Simulation summary

compound	symmetry	case	method	result	experiment
rhombohedral ordered Hf$_{0.5}$Zr$_{0.5}$	R$\bar{3}$m, rhombohedral	-	SCAN	formation enthalpy 0.1 eV per atom	-
rutile TiO$_{2}$	-	+1.2% isotropic strain within the (001) plane	DFT-PBE	V/N 11 Å³/atom	unstrained TiO2 (P42/mnm): volume 10.39 Å³/atom (diffraction)